DFT results

formula, space group, system, method, result, experiment
double perovskite Ba2CdWO6, Fm-3m, -, DFT-HSE06, volume 14.6 Å³ per atom, -
BiPoI, R-3m, -, r2SCAN+rVV10, magnetic moment 0.00 μB per atom, -
Eu2SnCl6, Immm, -, r2SCAN+rVV10, density 4.32 g/cm³; cohesive energy 4.06 eV/atom, -
Yb2Sn, P63/mmc, -, "PBEsol, Reuss's bound at 300 K", Reuss bulk modulus at 300 K by PBEsol 42.6 GPa, -
ScWTcOs, P4/nmm, -, DFT-r2SCAN, phonon-limited resistivity at 300 K 10.3 μΩ cm, -
NbP, I41md, -, DFT-r2SCAN, formation energy -1.11 eV per atom, -
Y7Pt3, P63mc, -, DFT-r2SCAN, largest atomic moment 0.21 μB; magnetisation 0.11 T; size of the spin polarisation at Fermi level 24 %, -
BaHoNi2O6, P4/mmm, -, DFT-r2SCAN, formation energy -2.09 eV per atom, -
CsSnBrCl2, P21/c, -, DFT-HSE06, calculated least direct gap 3.90 eV; calculated band gap with spin-orbit coupling 3.79 eV, "CsSnBrCl2 (alloy, Pm-3m): band gap = 2.42 eV (diffuse reflectance)"
SnSb2Te4, R-3m, -, optB86b-vdW, formation energy -0.17 eV per atom, "formation enthalpy = -143.6 kJ/mol (powder, 298 K, EMF of concentration cells)"
Th3P4, I-43d, -, r2SCAN+rVV10, formation energy -1.64 eV per atom, "formation enthalpy = -273 kcal/mol (single crystal, 298 K)"
RbInI2, P4/mmm, -, r2SCAN+rVV10, volume 38.8 Å³ per atom, -
skutterudite LaOs4As12, -, -, DFT-PBEsol, "mean linear thermal expansion at 300 K in the full quasi-harmonic approximation by PBEsol 8.0 10⁻⁶/K; share of the other modes' expansion at 300 K that stiffening modes cancel, by PBEsol 0.0 %", -
BaPb(CO3)2, Pmm2, -, DFT-r2SCAN, electronic permittivity by r2SCAN 3.52, -
Hg2Cd, I4/mmm, "wavelength: 633, thickness: 10", DFT-r2SCAN, least plasma energy over polarisations 7.17 eV; reflectance at 633 nm 79 %; plasmonic quality −ε1/ε2 at 633 nm 1.61; lightness L* 89; redness a* 4; yellowness b* 2, -
LiF, P42/mnm, -, DFT-r2SCAN, volume 10.3 Å³ per atom, LiF (Fm-3m): volume = 8.17 Å³/atom (diffraction)